First-principles data

HgZnCd2Mg2Te6 in C2, biaxially strained by -0.5% in the (100) plane / r2SCAN / calculated band gap: 1.37 eV
nickel monoboride in P63/mmc, biaxially strained by +3% in the (0001) plane / PBE / volume: 8.8 Å³/atom; vs experimental value: unstrained NiB (Cmcm): volume = 8.02 Å³/atom (diffraction)
ThGeO4 in I41/amd, -2% uniaxial strain along [100] / r2SCAN+rVV10 / energy relative to the unstrained cell: 4.880 meV/atom / uniaxial stress, positive in tension: -5.556 GPa
HgO in P3221, -1.5% biaxial strain in the (0001) plane / PBE+D3(BJ) (remark: without LO-TO splitting) / top optical phonon: 552 cm-1
ordered Mg0.5Cd0.5Cl2, 2D sheet, uniaxial ΔL/L_0 = +1% along the in-plane direction orthogonal to a shortest lattice vector / PET-OMAD-S+D3(BJ) (machine-learned potential) (remark: without LO-TO splitting) / top optical phonon: 325 cm-1
ordered In0.5Ga0.5S in P-6m2 / rSCAN (remark: doubtful: it includes the strain energy of another functional's geometry) / energy of formation: -0.73 eV/atom
ruthenium(III) bromide, 2D sheet / r2SCAN / net moment: 0.25 μB/atom
OsReV2O8 in P21/m / PBE+U / largest spin moment on one atom: 1.790 μB
TaMoN2 in Pnnm / PET-MAD-S 1.6 (machine-learned potential) / energy of formation: -0.84 eV/atom
TaPbO3 in Pm-3m / PBEsol / lowest optical phonon at the zone centre (negative if imaginary): 56.90 cm⁻¹
InB3N3As in Pmm2 / HSE06@PBE / calculated band gap: 1.62 eV
Co7Ir in Fmmm / PET-OMat-S (machine-learned potential) / shear modulus (Hill average): 94.07 GPa / Young's modulus (Hill average): 236.5 GPa / Poisson's ratio (Hill average): 0.257 / longitudinal speed of sound in a polycrystal: 5.113 km/s / transverse speed of sound in a polycrystal: 2.925 km/s / elastic Debye temperature: 429.7 K